Calculations on WMoS4 [R3m] with PBE+D3(BJ) yield a calculated minimum direct band gap of 1.562 eV. Experimentally, WMoS4 (alloy, P63/mmc) has a smallest direct gap of 1.92 eV (80 K, reflectance). Calculations on m-zirconium dioxide (+1% strain applied along the [001] axis) with HSE06@PBE yield a calculated minimum direct band gap of 5.625 eV. In the lab, unstrained ZrO2 (monoclinic, P21/c) shows a smallest direct gap of 5.3 eV (electron energy loss spectroscopy).